Calculated properties

DFT-PBE gives TiNbCu2 (space group Pmm2) (at 4 GPa) a lattice constant a of 2.708 Å, a cell parameter along the b axis of 4.618 Å, a c-axis length of 4.639 Å, a density of 7.668 g cm⁻³, an average nearest-neighbor distance of 2.672 Å and a min. Nb–1NN distance of 2.677 Å.
GW (G0W0 from PBE) gives trigonal tellurium (space group P3_121, trigonal) (biaxial ε∥ = +2%, (0001) plane) a calculated min. direct gap of 0.691 eV. In experiments on unstrained Te (hexagonal, P3121), the band gap is 0.34 eV.
DFT-PBEsol predicts that orthorhombic ordered In0.75Ga0.25P (space group Pmm2, orthorhombic) (biaxial ε∥ = +1.5%, (001) plane) has a directional harmonic mean hole mass ⟨1/mh*⟩⁻¹ of 0.134 m₀, an energy relative to the unstrained structure of 3.141 meV/atom and an average in-plane stress (σxx + σyy)/2 (tensile > 0) of 1.405 GPa.
CHGNet 0.3.0 (machine-learned potential) predicts that LaGa2 (space group P6/mmm) has a softest optical mode frequency at q = 0 (negative if unstable) of 30.62 1/cm.
DFT (r2SCAN) predicts that α-titanium has a volume per atom of 17 Å³/atom. When it is measured, the volume is 17.66 Å³/atom (diffraction).
DFT-PBEsol predicts that aluminum nitride (+2.4% biaxial (11-20) strain at constant perpendicular cell length) has an energy relative to the unstrained structure of 16.97 meV/atom and an average in-plane stress (σxx + σyy)/2 (tensile > 0) of 10.55 GPa.
SevenNet-l3i5 (machine-learned potential) predicts that cubic AlMoWTa (space group F-43m, cubic) has a softest optical mode frequency at q = 0 (negative if unstable) of 115.2 1/cm.
GFN1-xTB (tight binding) gives beta1-trinickel silicide (+2% biaxial (001) strain at constant perpendicular cell length) (remark: without LO-TO splitting) a top zone-centre optical mode of 147 1/cm.
DFT-PBE predicts that Fe6GaSb (space group P-6m2) (spins ferromagnetic) has a lattice constant a of 5.310 Å, a c-axis length of 4.284 Å, a density of 8.358 g cm⁻³ and an average nearest-neighbor distance of 2.538 Å.
DFT-PBEsol predicts that tetragonal ordered Ca0.5Sr0.5NbO3 (space group P4/mmm, tetragonal) has a volume per atom of 13 Å³/atom.
SevenNet-0+D3(BJ) (machine-learned potential) gives monoclinic ScB7N8 (space group Cm, monoclinic) (under uniaxial strain of +3% in the [010] direction) a volume per atom of 9 Å³/atom.
SCAN gives TaNbCN (space group P4/mmm) a volume per atom of 11 Å³/atom.
DFT (LDA) predicts that monoclinic V2NbHfS8 (space group P2/m, monoclinic) (remark: doubtful: the average over energy may be far from the value at the Fermi level itself, and can even change the other way) has a density of states within about 0.4 eV of the Fermi energy of 0.617 states/eV per atom.
HSE06@PBE predicts that cubic perovskite rubidium zinc fluoride (biaxial ε∥ = +2%, (110) plane) has a calculated min. direct gap of 7.255 eV.
DFT-PBEsol predicts that TaNb3As2Bi2 (space group Cm) has a mean distance between the bismuth site and the 6 closest atoms of 2.879 Å.
DFT-PBE gives cubic zirconium dioxide (space group Fm-3m, cubic) a directional harmonic mean hole mass ⟨1/mh*⟩⁻¹ of 0.712 m₀.
PET-OMAD-S (machine-learned potential) gives tetragonal ordered Ba0.5Ca0.5Pd2P2 (space group I4/mmm, tetragonal) an E_form of -0.8 eV/atom.
DFT-PBEsol predicts that orthorhombic AlAgSeS (space group I2_12_12_1, orthorhombic) (biaxial ε∥ = -3%, (001) plane) (remark: without LO-TO splitting) has a top zone-centre optical mode of 424 1/cm.
DFT (LDA) gives BaPbZr2O6 (space group Pmm2) (remark: without LO-TO splitting) a top zone-centre optical mode of 729 1/cm.
DFT (LDA) gives trigonal Al2VTi3C2 (space group P3m1, trigonal) (+2% biaxial (0001) strain at constant perpendicular cell length) a density of states within about 0.2 eV of the Fermi energy of 0.474 states/eV per atom.
DFT-PBEsol gives a sheet of InGaTe2 a calculated min. direct gap of 1.403 eV.
DFT (r2SCAN) predicts that monoclinic Pb3AgAu (space group C2, monoclinic) (under uniaxial strain of -1.5% in the [001] direction) has a calculated band-gap energy of 0.0 eV.
DFT-PBE gives In2GaAlN4 (space group P3m1) (P3m1 order with 20% unlike pairs) a density of 5.842 g cm⁻³, an average nearest-neighbor distance of 2.010 Å, a lattice constant a of 3.370 Å and a c-axis length of 22.10 Å.
DFT-PBEsol predicts that trigonal NiCoK2O4 (space group P-3m1, trigonal) (remark: doubtful: it includes the strain energy of another functional's geometry) has an E_form of -1.1 eV/atom.
DFT-PBEsol gives Ca2ZrTiO6 (space group P4/mmm) a softest optical mode frequency at q = 0 (negative if unstable) of -210.3 1/cm.
PET-OMat-S (machine-learned potential) gives tetragonal AgMnAl2 (space group P4/mmm, tetragonal) a polycrystalline shear modulus in the Voigt-Reuss-Hill approximation of 57.74 GPa, a Hill-averaged Young's modulus of 147.3 GPa, a c11 of 238.2 GPa, a c12 of 58.18 GPa, a c13 of 70.09 GPa and a c33 of 138.8 GPa.
WC predicts that trigonal SnVS4 (space group P3m1, trigonal) has a magnetization M of 0.2 μ_B/atom.
DFT-PBE predicts that monoclinic TiZrLaKO6 (space group P2/m, monoclinic) has a volume per atom of 13 Å³/atom.
DFT-PBEsol predicts that monoclinic ordered Cd0.2Zn0.8S0.8Te0.1Se0.1 (space group Pm, monoclinic) (under uniaxial strain of -0.75% in the [100] direction) has a longest S bond length in the first coordination shell of 2.518 Å and an average lateral strain of 0.223 %.
DFT (LDA) gives a sheet of Mo3S4Se2 (biaxial in-plane strain ε = +0.5%) (remark: without LO-TO splitting) a top zone-centre optical mode of 455 1/cm.
DFT-PBEsol predicts that K3Re2OBr10 (space group I4/mmm) (-3% uniaxial strain along [001], other dimensions held) has a maximum site-projected spin moment of 1.098 μB, an energy relative to the unstrained structure of 2.443 meV/atom and an applied uniaxial stress (σ > 0 for tension) of -0.897 GPa.
DFT-PBEsol predicts that YMn3Nb3Ge6 (space group P6mm) (-0.8% biaxial strain in the (0001) plane) has a volume per atom of 16 Å³/atom.